Simulation summary

## PbCdIrFe (space group P4mm, No. 99)
SevenNet-l3i5 (machine-learned potential) results
energy of formation: 0.48 eV per atom

## Fe4DyLu (space group F-43m, No. 216), +1.2% biaxial strain in the (001) plane
SCAN results
density of states within about 0.2 eV of the Fermi level: 0.925 states/eV per atom
spin polarisation near the Fermi level: -41.70 %
largest spin moment on one atom: 5.430 μB

## MoVAs2 (space group P-6m2, No. 187)
GGA-PBEsol results
density of states within about 0.2 eV of the Fermi level: 1.019 states/eV per atom

## ZnCdO2 (space group P3m1, No. 156), -0.75% biaxial strain in the (0001) plane
GGA-PBEsol results
strain normal to the (0001) plane: 0.745 %

## AlIn2P2Sb (space group I-4m2, No. 119), +1.5% biaxial strain in the (001) plane
r²SCAN results
remark: without LO-TO splitting
top optical phonon: 367 cm⁻¹

## rock-salt SrSe (space group Fm-3m, No. 225)
GLLB-SC results
theoretical band gap: 4.51 eV
observed: band gap 3.81 eV (NaCl structure, 2 K, indirect, X-Gamma)

## TiZrHf2Si4 (space group Pm, No. 6)
DFT-LDA results
remark: doubtful: it includes the strain energy of another functional's geometry
energy of formation: -0.91 eV per atom

## Nb2TiZrSi4 (space group Pmm2, No. 25)
DFT-LDA results
remark: doubtful: it includes the strain energy of another functional's geometry
energy of formation: -0.51 eV per atom

## B2 RbI, -1% biaxial strain in the (001) plane
r²SCAN results
energy relative to the unstrained cell: 1.187 meV/atom
mean in-plane stress, positive in tension: -0.350 GPa

## wurtzite SiC
GGA-PBE results
density: 3.155 g/cm³
mean distance to the nearest neighbour: 1.896 Å
lattice constant a: 3.097 Å
lattice constant c: 5.083 Å
shortest distance from Si to another atom: 1.896 Å
observed: density 3.2 g/cm³ (2H wurtzite, single crystal, X-ray density, X-ray diffraction), a = 3.08 Å (2H, approximate value)

## Ge2SiN4 (space group R3m), +1.5% biaxial strain in the (0001) plane
PBE0@PBE results
theoretical smallest direct gap: 3.708 eV

## MoCoSi4 (space group P4/mmm)
GGA-PBE results
energy of formation: -0.28 eV per atom

## Ga2PAs (space group P3m1)
HSE03 results
theoretical smallest direct gap: 1.392 eV
observed: GaP0.5As0.5 (alloy, F-43m): smallest direct gap 2.04 eV (polycrystal, 1e+17 carriers per cm³, 300 K, electroreflectance)

## NbTaO5 (space group Pm, No. 6)
GGA-PBE results
volume: 14.1 Å³ per atom

## NiCo5Fe2 (space group P4/mmm, No. 123), +2% uniaxial strain along [001]
PW91 results
net moment: 1.68 μB per atom

## GaS, sheet, +6% uniaxial strain in its plane, at right angles to a shortest lattice vector
GGA-PBEsol results
ionization potential: 6.10 eV

## KBiO2 (space group R-3m)
r²SCAN results
remark: without LO-TO splitting
top optical phonon: 404 cm⁻¹

## SnGe (space group Imm2), +1.2% uniaxial strain along [010]
PET-OMAD-S (machine-learned potential) results
volume: 28.7 Å³ per atom

## MgLa2BiO6 (space group R-3), at 8 GPa
GGA-PBEsol results
change in volume: -6.242 %

## InGaN2 (space group R-3m, No. 166)
HSE results
theoretical smallest direct gap: 1.864 eV
observed: In0.5Ga0.5N (alloy, wurtzite, P63mc): band gap 1.75 eV (film, 295 K, optical absorption)

## Ge3C5 (space group P-43m, No. 215)
LAK results
energy of formation: 0.73 eV per atom

## GeSi3C3Sn (space group P3m1, No. 156), +1.6% uniaxial strain along [11-20]
GFN1-xTB (tight binding) results
volume: 14.5 Å³ per atom

## Cs2MoZnF6 (space group Fm-3m)
MACE-MPA-0 (machine-learned potential) results
elastic constant C11: 29.45 GPa
elastic constant C12: 11.02 GPa
elastic constant C44: -0.89 GPa

## InAgCl4 (space group C2/m, No. 12)
PET-OMAD-S+D3(BJ) (machine-learned potential) results
energy of formation: -0.95 eV per atom

## Au2Se2Te, sheet
CHGNet 0.3.0 (machine-learned potential) results
lowest optical phonon at the zone centre (negative if imaginary): -94.34 cm⁻¹

## Sn2SSe, sheet
LAK results
theoretical band gap: 1.43 eV

## BiNbLi2O6 (space group R3, No. 146)
GGA-PBE results
lowest optical phonon at the zone centre (negative if imaginary): 115.0 cm⁻¹
mean electronic relative permittivity: 5.551
long-wavelength refractive index (mean over directions): 2.356

## TaW4N5 (space group I4/m, No. 87), at 3 GPa
GGA-PBEsol results
lattice constant a: 7.078 Å
lattice constant c: 4.113 Å
density: 15.89 g/cm³
mean distance to the nearest neighbour: 2.099 Å
mean distance from the Ta site to its 6 nearest neighbours: 2.098 Å

## In2BAlN4 (space group I-4)
LAK results
mean electron mass: 0.24 electron masses

## GaK2BO4 (space group F-43m, No. 216), at 5 GPa
r²SCAN results
remark: without LO-TO splitting
top optical phonon: 1097 cm⁻¹

## CuLaOSe (space group P4/nmm, No. 129), -1% biaxial strain in the (110) plane
LDA (VWN) results
mean electron mass: 0.55 electron masses

## HfAl2PbO6 (space group Imm2, No. 44)
LAK results
remark: doubtful: it includes the strain energy of another functional's geometry
energy of formation: -2.89 eV per atom